Calculated properties

fluorite-type PtGa2 in Fm-3m, Co substituting for Pt, 1 in 8 | r2SCAN (remark: doubtful) | density of states within about 0.4 eV of the Fermi level: 0.431 states/eV per atom
W$_2$MoSi$_6$ (001) surface in C222, No. 21, film thickness 6.6 Å | r2SCAN | mean distance to the nearest neighbour: 2.512 Å | distance between the film's outermost nuclei: 4.495 Å | shortest distance between two atoms: 2.443 Å
LaYGeI$_2$ in R3m, No. 160, two-dimensional (2D) nanosheet, 1-layer-thick film | revPBE (remark: doubtful) | ionization potential: 4.7 eV
In (10$\bar{1}$1) surface in R$\bar{3}$m, No. 166, film thickness 5.8 Å | RPBE (remark: doubtful) | density of states within about 0.2 eV of the Fermi level: 0.664 states/eV per atom
NaLiTa$_2$O$_6$ in R3, No. 146, point defect V$_\text{Ta}$[0] (site 1 of 2), 40-atom simulation cell | mBJ | net spin moment of the cell: 1 μB | largest spin moment on one atom: 0.309 μB
ScInN$_2$ (11$\bar{2}$0) surface in R$\bar{3}$m, No. 166, film thickness 4.9 Å | PBE | work function: 3.7 eV
Cr$_2$Br$_5$Cl, two-dimensional (2D) nanosheet | PBE | computed band gap: 1.7 eV
SrCaSi in Pnma, (010) surface, 9.8 Å film | PBEsol | computed band gap: 0.3 eV
Co4NiPt2Cu5 in Pmm2 | EAM (force field) | bulk modulus: 162 GPa
Hg$_4$ZnTe$_5$ (100) surface in Imm2, No. 44, film thickness 4.5 Å | LDA | electron affinity: 3.7 eV
chalcopyrite AgGaSe2 in I-42d, (110) surface, 6.3 Å film | PBEsol | surface energy: 0.3 J/m2
BaSrTiSnO$_6$ in F$\bar{4}$3m, No. 216, point defect La$_\text{Ba}$, substitution level 1/4 | LDA (remark: doubtful) | substitution energy: -0.2 eV
CdHgS$_2$ in P3m1, No. 156, point defect P$_\text{S}$ (next to 1 Cd and 3 Hg), substitution level 1/18 | PBE | lattice constant a: 4.215 Å | lattice constant c: 6.900 Å | mean distance from the doped site to its 4 nearest neighbours: 2.493 Å | change in volume per atom: -0.126 %
alpha-GeS, two-dimensional (2D) nanosheet, N = 3 layers | LDA | ionization potential: 4.9 eV [lab value: GeS (orthorhombic (GeS-type, Pnma)): ionisation energy = 5.7 eV (photoemission)]
HfTaC$_2$ in P4/mmm, No. 123, point defect N$_\text{C}$ (next to 2 Hf and 4 Ta), 6.25% N doping | r²SCAN+rVV10 | density of states within about 0.4 eV of the Fermi level: 0.229 states/eV per atom
NaLi$_2$H$_3$ (10$\bar{1}$0) surface in P$\bar{3}$m1, No. 164, film thickness 5.3 Å | PBEsol | distance between the film's outermost nuclei: 4.649 Å | shortest distance between two atoms: 1.730 Å
RuRh (11$\bar{2}$0) surface in P$\bar{6}$m2, No. 187, film thickness 8.1 Å | RPBE | computed band gap: 0.0 eV
BeZn2SSe2 in P3m1, (11-20) surface, 3.8 Å film | PBEsol | ionization potential: 6.2 eV
Ti$_2$SiGe (010) surface in C2/m, No. 12, film thickness 7.3 Å | PBE (remark: doubtful: it includes the strain energy of another functional's geometry) | surface energy: 1.5 J/m2
TlIn (11$\bar{2}$0) surface in R$\bar{3}$m, No. 166, film thickness 7.0 Å | PBE | density of states within about 0.2 eV of the Fermi level: 0.510 states/eV per atom
Zr$_2$Sn$_3$Se$_{10}$ in C2/m, No. 12 | LDA (remark: doubtful: it includes the strain energy of another functional's geometry) | formation energy: -0.7 eV/atom
Zn$_2$CdHgSe$_4$ in P$\bar{4}$2m, No. 111 | Stillinger-Weber (force field) | shear modulus (Hill average): 25.67 GPa | Young's modulus (Hill average): 67.23 GPa | highest zone-centre vibration of the computed cell: 311.9 cm⁻¹ | energy of mixing from Zn3CdSe4 and CdHg3Se4 in the P-43m structure: 8.174 meV/atom | Poisson's ratio (Hill average): 0.309 | longitudinal speed of sound in a polycrystal: 3.857 km/s
In2GaSb3 in Pm | r2SCAN | lattice constant a: 7.870 Å | lattice constant b: 4.536 Å | lattice constant c: 11.12 Å | density: 5.560 g/cm³ | mean distance to the nearest neighbour: 2.738 Å | β of the conventional cell: 90.12 °
IrCuGe$_2$ (010) surface in Pnnm, No. 58, film thickness 13.1 Å | rSCAN | work function: 4.6 eV
PbSnBr$_4$ in C2/m, No. 12 | WC (remark: doubtful: it includes the strain energy of another functional's geometry) | formation energy: -1.0 eV/atom
Pb in Im-3m | rSCAN | density of states within about 0.4 eV of the Fermi level: 0.534 states/eV per atom
LaPtGe (110) surface in I4$_1$md, No. 109, film thickness 4.5 Å | PBE | work function: 2.9 eV
Ga$_2$SSe in P$\bar{6}$m2, No. 187 | LDA | computed band gap: 0.8 eV
C14 ZrOs$_2$ (10$\bar{1}$0) surface, film thickness 13.4 Å | PBEsol | density of states within about 0.2 eV of the Fermi level: 1.134 states/eV per atom
Ti$_3$CN$_2$ in C2/c, No. 15 | PBEsol | volume: 9 Å³/atom
WReS$_2$Te$_2$ in Pm, No. 6, two-dimensional (2D) nanosheet, N = 2 layers | PBE+D3(BJ) (remark: doubtful) | work function: 3.8 eV
CsBa$_2$ in P6$_3$/mmc, No. 194 | PBE | density of states within about 0.4 eV of the Fermi level: 1.502 states/eV per atom